| compound | space group | system | method | result | lab value |
|---|---|---|---|---|---|
| tantalum rhenium silicide (TaReSi) | P-62m | - | DFT-r2SCAN | a-axis length 6.827 Å; c-axis length 3.287 Å; mass per unit volume 14.84 g/cm^3; mean distance to the closest neighbouring atom 2.528 Å | - |
| NTi2Zn MAX phase | - | - | DFT-r2SCAN | a-axis length 3.004 Å; c-axis length 13.31 Å; mass per unit volume 5.589 g/cm^3; mean distance to the closest neighbouring atom 2.251 Å | - |
| calcium magnesium sulfide (CaMgS2) | P4/mmm | - | DFT-HSE06 | a-axis length 3.873 Å; c-axis length 5.475 Å; mass per unit volume 2.598 g/cm^3; mean distance to the closest neighbouring atom 2.737 Å; minimum first-shell distance around S 2.737 Å; longest S–X distance (X = first-shell neighbor) 2.739 Å | - |
| WMoS4 | P-6m2 | - | r²SCAN+D3(BJ) | a-axis length 3.168 Å; c-axis length 12.38 Å; mass per unit volume 6.298 g/cm^3; mean distance to the closest neighbouring atom 2.402 Å | - |
| iron aluminum silicide (Fe2AlSi) | P4/mmm | - | DFT-r2SCAN | a-axis length 2.778 Å; c-axis length 5.579 Å; mass per unit volume 6.432 g/cm^3; mean distance to the closest neighbouring atom 2.385 Å; mean bond length at the Si site for 8-fold coordination 2.360 Å | - |
| intermetallic FePdPt2 | P4/mmm | -1.5% uniaxial strain along [110] | DFT-r2SCAN | a-axis length 3.859 Å; c-axis length 3.899 Å; mass per unit volume 15.80 g/cm^3; mean distance to the closest neighbouring atom 2.707 Å; minimum first-shell distance around Fe 2.707 Å; longest Fe–X distance (X = first-shell neighbor) 2.751 Å | - |
| OPYZn | R-3m | - | DFT-PBEsol | a-axis length 3.846 Å; c-axis length 29.97 Å; mass per unit volume 5.224 g/cm^3; mean distance to the closest neighbouring atom 2.293 Å | a = 3.883 Å |
| magnesium vanadium oxide (Mg3V2O8) | Cmce | +1% biaxial strain in the (100) plane | DFT-r2SCAN | a-axis length 5.992 Å; lattice parameter b 11.55 Å; c-axis length 8.372 Å; mass per unit volume 3.470 g/cm^3; mean distance to the closest neighbouring atom 1.793 Å; minimum first-shell distance around O 1.695 Å | Mg3V2O8 (Cmce): a = 6.062, b = 11.44, c = 8.315 Å (powder, 298 K, X-ray diffraction, on the paper's own axes); unstrained Mg3V2O8 (orthorhombic, Cmce): density = 3.473 g/cm³ (calculated from unit cell, X-ray) |